Simulation summary

According to r2SCAN, cubic Mg6ZnGa (Pm-3, no. 200) has a volume of 20 A^3/atom.
Measurements on ICl3 (P-1) at ambient pressure find a volume of 29.24 Å³/atom (123 K, diffraction). At the HSE06+D3 level, triclinic ICl3 (P-1, no. 2) (at 2 GPa) shows a volume of 28 A^3/atom.
At the GFN1-xTB (tight binding) level, tetragonal ordered AlP0.8Sb0.2 (I-4m2, no. 119) shows a volume of 22 A^3/atom.
According to MACE-MPA-0 (machine-learned potential), tetragonal Mg3Y2Sc (P4/mmm, no. 123) has a volume of 26 A^3/atom.
At the HSE06 level, Bi4S3O4 (Amm2) shows a volume of 19 A^3/atom.
At the PBEsol level, tetragonal In2GaP3 (I-4m2, no. 119) shows a volume of 24 A^3/atom.
According to HISS, orthorhombic HfTi2N2 (Immm, no. 71) (at 10 GPa) has a volume of 12 A^3/atom.
As measured, unstrained Ti (P63/mmc) has a volume of 17.66 Å³/atom (diffraction). According to LDA, hexagonal Ti (P6/mmm, no. 191) (-1.5% uniaxial strain along [0001]) has a volume of 16 A^3/atom.
At the optB88-vdW level, tetragonal ScLa2Y (P4/mmm, no. 123) shows a volume of 32 A^3/atom.
According to PBEsol, tetragonal Ti3Ru2Cu (P4/mmm, no. 123) has a volume of 14 A^3/atom.
According to HSE06, rhombohedral Ta2CoAl3 (R-3m, no. 166) has a volume of 14 A^3/atom.
At the rVV10 level, monoclinic AlClBrI (P2_1/m, no. 11) shows a volume of 34 A^3/atom.
At the PET-MAD-S 1.6 (machine-learned potential) level, trigonal Ti3WAl2 (P-3m1, no. 164) shows a volume of 16 A^3/atom.
According to Stillinger-Weber (force field), tetragonal ordered CdS0.2Se0.8 (I-4, no. 82) has a volume of 27 A^3/atom.
At the PBEsol level, orthorhombic LaRu2P2 (Fmmm, no. 69) (remark: doubtful: it relaxed to a cell whose proportions differ from the given one's by over 8%) shows a volume of 17 A^3/atom.
According to GFN1-xTB (tight binding), monoclinic ZrW2S5Se (Cm, no. 8) (at 4.5 GPa) has a volume of 18 A^3/atom.